In experiments on ZnF2 (P42/mnm), the shear modulus is 39.4 GPa, the Poisson's ratio is 0.341 (rutile, 298 K, Hill average of single-crystal constants, ultrasonic pulse), the C11 is 125.5 GPa, the C12 is 91.8 GPa and the C13 is 83 GPa. According to PBE+D3, tetragonal zinc fluoride has an isotropic shear modulus of 33.4 GPa, an isotropic Young's modulus of 90.5 GPa, a polycrystalline Poisson's ratio ν of 0.353, an elastic stiffness c11 of 116 GPa, an elastic stiffness c12 of 90.8 GPa and an elastic stiffness c13 of 86.4 GPa.